Within PBE, yttrium scandium aluminum nitride (YSc4AlN6) (No. 6) is found to have a ΔH_f of -1.66 eV/atom.
Experimentally, MgO (phase not stated) has a surface energy of 1.2 J/m² (single crystal, effective cleavage initiation energy, approximate mean, precracked and tested at 77 K, double-cantilever beam cleavage). B4 MgO (10-10) (11.4 Å slab) was studied in PBEsol, where its γ_surf equals 1.41 J/m2.
Within PW91, body-centered tetragonal In (001) (11.4 Å slab) (remark: doubtful) is found to have a DOS within ~0.2 eV of E_F of 0.629 states/eV per atom.
Within revPBE+D3(BJ), the (11-20) surface of In2PSb (R3m) (4.4 Å film) is found to have an ionisation energy of 5.02 eV.
The (11-20) face of potassium zinc arsenide (K4ZnAs2) (No. 166) (8.5 Å slab) was studied in PBEsol+D3(BJ), where its ionisation energy equals 2.31 eV.
GeN4SnZn2 (No. 7) was studied in PW91 (remark: doubtful: it includes the strain energy of another functional's geometry), where its ΔH_f equals -0.06 eV/atom.
The (110) surface of WMoN (I41md) (4.5 Å film) was studied in LDA (remark: doubtful: it includes the strain energy of another functional's geometry), where its γ_surf equals 3.23 J/m2.
The (11-20) surface of CdHfO3 (R3c) (5.5 Å film) was studied in PBE, where its conduction band minimum below the vacuum level equals 3.81 eV.
Within PBE, scandium niobium boride (ScNbB2) (No. 31) is found to have a computed E_g of 0.00 eV.
A neutral As vacancy in Al3As2Sb (I-4m2) (30-atom cell, from the pure elements) was studied in PBEsol, where its defect formation energy equals 3.84 eV.
In the lab, Mo (bcc, Im-3m) shows a work function of 4.6 eV. Mo (311) (No. 229) (6.6 Å slab) was studied in PBEsol, where its electron work function equals 3.98 eV.
Within SCAN, Te incorporated on the S sublattice in a sheet of B6C3S2Se (substituted fraction x = 1/6) (remark: doubtful) is found to have an ionisation energy of 4.50 eV.
As measured, bulk GaSb (sphalerite, F-43m) has a band gap of 0.72 eV (at Γ). zincblende GaSb (110) (17.6 Å slab) was studied in PW91, where its computed E_g equals 0.42 eV.
Experimentally, Si0.5Ge0.5 (alloy, amorphous) has an optical gap of 1.45 eV (film, hydrogenated a-Si,Ge:H, about 50 at.% Ge, glow discharge, Tauc plot). Sb substituting for Ge in wurtzite SiGe (P63mc) (1 in 18) was studied in r²SCAN, where its computed largest eigenvalue gap in the neighborhood of the Fermi level equals 0.620 eV and its computed HOMO-LUMO gap equals 0.000 eV.
Within LDA, ordered Sc0.5In0.5N (100) (No. 12) (13.6 Å slab) is found to have a γ_surf of 1.16 J/m2.
In experiments on bulk AlH3 (R-3c), the optical gap is 3.72 eV (powder, UV-vis diffuse reflectance absorption edge). Within HSE06@PBE, the (11-20) face of alpha-alane (AlH3) (6.7 Å slab) is found to have a computed lowest direct bandgap of 3.652 eV.
A neutral Bi-on-Ag antisite in AgBiSeTe (No. 160) (28-atom cell, chemical potentials of the pure elements) was studied in PBE, where its defect formation energy equals 0.74 eV.
Within PBEsol, Sb incorporated on the Nb sublattice in tantalum niobium nitride (Ta2NbN3) (No. 189) (substituted fraction x = 1/6) is found to have a DOS within ~0.4 eV of E_F of 0.145 states/eV per atom.
NiCuAl (P3m1) was studied in PBE (remark: doubtful: it includes the strain energy of another functional's geometry), where its ΔH_f equals -0.14 eV/atom.
ordered Ta0.5Nb0.5N (No. 36) was studied in PET-OMat-S (machine-learned potential), where its arithmetic mean of the Voigt and Reuss shear moduli equals 221.2 GPa, its VRH-averaged elastic modulus E equals 543.1 GPa, its Poisson's ratio (Voigt–Reuss–Hill average) equals 0.228, its polycrystalline longitudinal elastic wave velocity v_l equals 7.431 km s⁻¹, its S-wave velocity of the polycrystalline material equals 4.413 km s⁻¹ and its Debye temperature from elastic wave velocities equals 653.6 K.
Within PET-OMAD-S (machine-learned potential), ClCsI2Sn (No. 123) is found to have a Debye temperature from elastic wave velocities of 134.5 K.
Within r²SCAN, ordered Si0.5Ge0.25Sn0.25 (No. 160) is found to have a computed lowest direct bandgap of 0.325 eV.
A (001) surface slab of yttrium nitride (YN) (t ≈ 15 Å, outermost Y atoms replaced with La) was studied in PBEsol, where its average nearest-neighbor distance equals 2.384 Å, its thickness t measured between outermost atomic centres equals 12.42 Å and its distance from a substituent to the closest unsubstituted atom of the slab equals 2.443 Å.
Experiment gives Al (Fm-3m) a mean surface energy of 1.08 J/m² (at the melting point). Within PBE, hcp Al (11-20) (7.1 Å slab) is found to have a γ_surf of 1.00 J/m2.